Calculated properties

compound, symmetry, system, lab value, functional, remark, result
Ga1 S9 Sb1 Sm4, "Aea2, #41", -, "a = 13.64, b = 13.983, c = 14.166 Å (293 K, diffraction, on the paper's own axes)", r²SCAN-L, -, lattice parameter a 13.690 Å; b lattice parameter 14.075 Å; unit-cell edge length c 14.314 Å
NdB6 (neodymium hexaboride), "Pm-3m, #221", -, formation enthalpy = -327 kJ/mol (at 298 K), PBE+D3, -, ΔH_f -0.49 eV atom⁻¹
M-type hexaferrite BaFe12O19, -, -, "a = 5.892, c = 23.198 Å (298 K, XRD)", r²SCAN0, -, lattice parameter a 5.872 Å; unit-cell edge length c 23.026 Å
D022 niobium trialuminide, "I4/mmm, #139", -, "a = 3.845, c = 8.601 Å (diffraction)", vdW-DF2, -, lattice parameter a 3.889 Å; unit-cell edge length c 8.753 Å
Bi1 O8 Se2 V1, "P2_1/c, #14", -, -, vdW-DF3-opt2, -, ΔH_f -1.47 eV atom⁻¹
EuMnO3 (europium manganite), "Pnma, #62", -, volume = 11.67 Å³/atom (diffraction), revPBE, -, atomic volume 11.7 Å^3/atom
Bi1 O9 Sm1 W2, "Pnma, #62", -, "a = 32.38, b = 5.664, c = 3.996 Å (293 K, diffraction, on the paper's own axes)", DFT (PBE), -, lattice parameter a 32.918 Å; b lattice parameter 5.738 Å; unit-cell edge length c 4.026 Å
Ba2YCu4O8, Cmmm, -, "bulk modulus = 108.4 GPa (powder, synchrotron X-ray diffraction in helium at room temperature)", r²SCANh, -, bulk modulus K 118 GPa
cubic perovskite barium zirconate, -, -, "optical gap = 4.76 eV (assuming an indirect gap, at an unstated temperature, from a Tauc plot of transmission, on a single crystal)", HSE06 hybrid DFT, -, calculated band gap 4.70 eV
CsBi4Te6 (cesium bismuth telluride), "C2/m, #12", -, "volume = 36.49 Å³/atom (293 K, diffraction)", B3LYP, it relaxed far from the starting structure, atomic volume 42.0 Å^3/atom
rock-salt potassium chloride, -, -, volume = 31.15 Å³/atom (diffraction), r2SCAN meta-GGA, -, atomic volume 31.1 Å^3/atom
AlH3, R-3c, -, "AlH3 (Pnnm): volume = 9.52 Å³/atom (293 K, diffraction)", r2SCAN meta-GGA, -, atomic volume 8.3 Å^3/atom
β-pyrochlore KOs2O6, -, -, -, r²SCAN+D3, -, Os spin magnetic moment m_s 0.65 μ_B
YB4, P4/mbm, -, -, r2SCAN meta-GGA, -, cohesive energy E_coh 6.42 eV atom⁻¹
wurtz-kesterite Li2ZnSnSe4, -, -, "a = 6.685, b = 7.03 Å (single crystal, 296 K, single-crystal X-ray diffraction, on the paper's own axes)", r2SCAN meta-GGA, -, lattice parameter a 6.737 Å; b lattice parameter 7.069 Å; unit-cell edge length c 10.737 Å; lattice parameter β 128.81 degrees
Ba3 Dy2 P4 S16, "Pbcn, #60", on the r2SCAN structure, -, r²SCANh, 4f levels left out, calculated band gap 3.37 eV
Ti2AlN, P63/mmc, -, -, HSEsol, -, C33 331 GPa; C44 147 GPa; C66 148 GPa
Au1 Eu1 Sb1, "P6_3/mmc, #194", -, "a = 4.669, c = 8.486 Å (Ni2In type, powder, X-ray diffraction)", r²SCAN0, -, lattice parameter a 4.686 Å; unit-cell edge length c 8.632 Å
Bi3 Cs1 Se5, "Pnma, #62", -, -, MS2, -, calculated band gap 1.12 eV
AlB2-type zirconium diboride, "P6/mmm, #191", -, "shear modulus = 225 GPa (ceramic), Young's modulus = 503 GPa (hexagonal), Poisson's ratio = 0.144 (AlB2 type), C11 = 567.8 GPa (single crystal, 300 K), C12 = 56.9 GPa (single crystal, 300 K), C13 = 121 GPa (hexagonal)", MS2, -, aggregate shear modulus 246 GPa; Young's modulus (isotropic average) 554 GPa; effective isotropic Poisson ratio 0.128; C11 597 GPa; C12 54.9 GPa; C13 126 GPa
Co2 Mn1 Sn1, "Fm-3m, #225", -, volume = 13.57 Å³/atom (diffraction), r²SCANh, -, atomic volume 14.1 Å^3/atom
Ta2AlC MAX phase, "P6_3/mmc, #194", -, "a = 3.075, c = 13.83 Å", r²SCAN0, -, lattice parameter a 3.070 Å; unit-cell edge length c 13.847 Å
mullite-type Bi2Ga4O9, -, -, -, rev-vdW-DF2, -, ΔH_f -1.76 eV atom⁻¹
lillianite Pb3Bi2S6, -, -, volume = 25.89 Å³/atom (diffraction), revTPSS, -, atomic volume 25.9 Å^3/atom